At the PBEsol level, trigonal Cu2GaScO4 (P-3m1) (in the Cu2GaAlO4 lattice) shows a computed VBM–CBM gap of 1.5 eV.
According to PBE0@PBE, a two-dimensional (2D) nanosheet of MgPbO2 (biaxial strain ε_∥ = -1.5%) has a computed VBM–CBM gap of 4.6 eV.
At the WC level, trigonal CaBe2As2 (P-3m1) (under uniaxial strain of +2% in the [0001] direction, other dimensions fixed) shows a computed VBM–CBM gap of 0.6 eV.
According to HSE06, cubic Rb2WCl6 (Fm-3m) has a computed VBM–CBM gap of 0.0 eV.
According to PBEsol, BaSrSnTiO6 (Pmmm) (+1% uniaxial strain along [001]) has a computed VBM–CBM gap of 2.6 eV.
According to LDA, cubic CuGeAs (F-43m) has a computed VBM–CBM gap of 0.0 eV.
In experiments on unstrained BN (hexagonal, P63/mmc), the band gap is 6.4 eV (approximate). At the PBE0+D4 level, w-BN (P63mc) (+2% [0001] uniaxial strain) shows a computed VBM–CBM gap of 7.3 eV.
At the PBE level, monoclinic In2ScGa2AlN6 (Cm) (under uniaxial strain of +1% in the [001] direction, other dimensions fixed) shows a computed VBM–CBM gap of 1.3 eV.
At the PBE level, trigonal Au2NaClBr2 (P3m1) shows a computed VBM–CBM gap of 0.0 eV.
At the PBEsol level, trigonal IrCo2 (P3m1) shows a computed VBM–CBM gap of 0.0 eV.
According to PBE, rhombohedral In3Ga2P4As (R3m) (under uniaxial strain of +1.5% in the [0001] direction, other dimensions fixed) has a computed VBM–CBM gap of 0.2 eV.
According to LDA, tetragonal NaLaHfSnO6 (I-4) (+1.6% [110] uniaxial strain) has a computed VBM–CBM gap of 3.9 eV.
Experiment gives unstrained LaCuOSe (ZrCuSiAs type, P4/nmm) a band gap of 2.8 eV. According to HSEsol, tetragonal LaCuOSe (P4/nmm) (-2.4% equibiaxial strain in (001)) has a computed VBM–CBM gap of 2.7 eV.
According to PBE, orthorhombic InAl2PAs2 (Imm2) has a computed VBM–CBM gap of 1.3 eV.
Measurements on unstrained Ga0.5In0.5Sb (alloy, F-43m) find a band gap of 0.34 eV. According to HSE06, trigonal InGaSb2 (P3m1) (+1% equibiaxial strain in (0001)) (remark: doubtful: the step to a band edge, which was taken from another method's bands, may not hold here) has a computed VBM–CBM gap of 0.0 eV.
At the HSE06 level, a two-dimensional (2D) nanosheet of H3OBr shows a computed VBM–CBM gap of 6.4 eV.
At the PBE level, HfTa2TiSi4 (Pmmm) (at 10 GPa) shows a computed VBM–CBM gap of 0.0 eV.
At the GW (G0W0@PBE) level, ilmenite-type LiAsO3 shows a computed VBM–CBM gap of 6.1 eV.
According to PBEsol+U, trigonal Cd3SnS2Se2 (P3m1) has a computed VBM–CBM gap of 0.8 eV.
Experimentally, unstrained NiS (hexagonal NiAs-type, low-temperature phase, P63/mmc) has a band gap of 0.15 eV (single crystal, optical reflectivity). At the r2SCAN level, cubic NiS (Fm-3m) (-0.5% equibiaxial strain in (001)) shows a computed VBM–CBM gap of 0.0 eV.
At the SCAN level, trigonal Sn3Si (P3m1) (-2% equibiaxial strain in (0001)) (remark: doubtful: the cell isn't fully relaxed) shows a computed VBM–CBM gap of 0.0 eV.
At the PBE level, tetragonal Cr3MoO12 (P4mm) shows a computed VBM–CBM gap of 0.0 eV.
At the HSE06 level, Mg4S3Te (Cm) (at 4 GPa) shows a computed VBM–CBM gap of 3.0 eV.
In the lab, unstrained LaAlO3 (R-3c) shows a band gap of 5.6 eV (single crystal, optical measurement). At the GW (G0W0@PBE) level, cubic LaAlO3 (-0.8% equibiaxial strain in (001)) shows a computed VBM–CBM gap of 4.7 eV.